According to PET-OMat-S (machine-learned potential), Mg2Ni2Ga3 in C2/m has a volume of 15.7 Å³ per atom.
According to SevenNet-0+D3(BJ) (machine-learned potential), GaAlO$_3$ in P2/m has a volume of 13.5 Å³ per atom.
At the HSE06 level, Ti$_4$PtNiAl$_6$ in Imm2 shows a volume of 15.0 Å³ per atom.
At the PBEsol level, Dy$_2$Pt$_5$Si$_2$ in P4/mmm shows a volume of 16.8 Å³ per atom.
According to SevenNet-0+D3(BJ) (machine-learned potential), AgAlSiO$_4$ in I-4 has a volume of 13.6 Å³ per atom.
At the PBEsol level, IrPtAg$_2$Al$_4$ in P4mm (under uniaxial strain of +3% in the [100] direction) shows a volume of 15.0 Å³ per atom.
At the r²SCAN level, Hf2RuPdAs2 in I-42d shows a volume of 18.6 Å³ per atom.
According to LDA, carbon dioxide (CO$_2$) in P4$_2$/mnm (at 1.5 GPa) has a volume of 11.0 Å³ per atom. Experimentally, CO2 (Pa-3) at ambient pressure has a volume of 14.82 Å³/atom (150 K, diffraction).